DFT results

Ta [P-421m]; r²SCAN; Drude plasma frequency in the a direction: 1.8 eV; c-axis plasma frequency: 2.0 eV; vs expt.: Ta (Im-3m): plasma energy = 7.2 eV (295 K, Drude fit)
Y2PdCuGa4 [Amm2]; r²SCAN; Drude plasma frequency in the a direction: 2.7 eV; plasma energy ħω_p in the b direction: 3.6 eV; c-axis plasma frequency: 3.6 eV
CaRh2B2 [Fddd]; r²SCAN; Drude plasma frequency in the a direction: 2.6 eV; plasma energy ħω_p in the b direction: 2.6 eV; c-axis plasma frequency: 1.9 eV
BaPdGe3 [I4mm]; r²SCAN; Drude plasma frequency in the a direction: 5.4 eV; c-axis plasma frequency: 3.9 eV
Tm2Pd2Pb [P4/mbm]; r²SCAN; Drude plasma frequency in the a direction: 3.9 eV; c-axis plasma frequency: 5.8 eV
Nd3Pt2 [R-3]; r²SCAN; Drude plasma frequency in the a direction: 2.1 eV; c-axis plasma frequency: 2.1 eV
La2Mg4NiCu [Amm2]; r²SCAN; plasma energy ħω_p: 3.0 eV; rms Fermi velocity: 0.40 ×10⁶ m/s; N(E_F) for both spins: 0.48 per eV per atom; λ: 0.33; transport electron-phonon coupling constant: 0.34; phonon energy at which the cumulative transport electron-phonon coupling reaches half its total: 10 meV
CaAu4Cd2 [I4/mmm]; PBEsol with spin–orbit coupling; plasma energy ħω_p: 5.2 eV; rms Fermi velocity: 0.81 ×10⁶ m/s; N(E_F) for both spins: 0.31 per eV per atom; λ: 0.29; transport electron-phonon coupling constant: 0.30; phonon energy at which the cumulative transport electron-phonon coupling reaches half its total: 7.7 meV